DFT results

With PBE, we obtain for SnHfO4 (P-3m1) (at 2 GPa) a volume of 29.3 Å³/atom. With revTPSS, we obtain for ZnCdO2 (R3m) a volume of 14.2 Å³/atom. Calculations on BaSrHfZrO6 (Pmmm) with optB88-vdW yield a volume of 14.6 Å³/atom. With MACE-MPA-0 (machine-learned potential), we obtain for Cr4MgS8 (R3m) (remark: doubtful) a volume of 18.7 Å³/atom. Calculations on K4Br3Cl (Pm-3m) with PBE yield a volume of 36.4 Å³/atom. Measurements on BiOCl (P4/nmm) find a volume of 18.52 Å³/atom (diffraction). With PET-MAD-S 1.6+D3(BJ) (machine-learned potential), we obtain for tetragonal BiOCl (P4/nmm) a volume of 18.5 Å³/atom. Calculations on InCoAu (P63/mmc) with PBEsol yield a volume of 15.7 Å³/atom. With PET-MAD-S 1.6 (machine-learned potential), we obtain for Pt6Si5 (P21/m) (uniaxial strain ε = -3% along [010]) a volume of 15.3 Å³/atom. Calculations on GaInNSb (Pmm2) with rev-vdW-DF2 yield a volume of 21.9 Å³/atom. Calculations on Fe5Ti3 (Im-3m) with SevenNet-l3i5 (machine-learned potential) yield a volume of 12.6 Å³/atom. With PBEsol, we obtain for NbHf2N3 (I4/mmm) a volume of 11.1 Å³/atom. Calculations on GaIn2Sc3N6 (R3) with PET-OMAD-S (machine-learned potential) yield a volume of 14.0 Å³/atom.